Computed values

formula	symmetry	expt.	theory	V/N [A^3/atom]
ZnInAsTe	Pmn21	-	r2SCAN+rVV10	28.1
GaSbO$_{4}$	#109	-	r2SCAN+rVV10	10.7
Ag$_{2}$YLu$_{4}$Na$_{3}$O$_{10}$	#164	-	DFT-r2SCAN	14.3
LiCdBi	F-43m	-	r2SCAN+rVV10	26.4
WIn$_{14}$N$_{16}$	#31	-	DFT-r2SCAN	15.8
TiGaTe$_{3}$Cl	#164	-	r2SCAN+D4	29.7
LiNaSiB$_{3}$	#166	-	DFT-r2SCAN	13.9
TiSi$_{2}$O$_{6}$	#5	-	DFT-r2SCAN	14.3
Ni$_{2}$Si	#62	volume = 10.92 Å³/atom (diffraction)	DFT-r2SCAN	10.7
Fe$_{8}$Ba$_{15}$KS$_{32}$	#8	-	r2SCAN+rVV10	25.4
RhLa$_{5}$Sb$_{4}$	#129	-	r2SCAN+rVV10	33.1
KCu$_{3}$Ni$_{3}$ScP$_{8}$O$_{28}$	#1	-	r2SCAN+U	11.1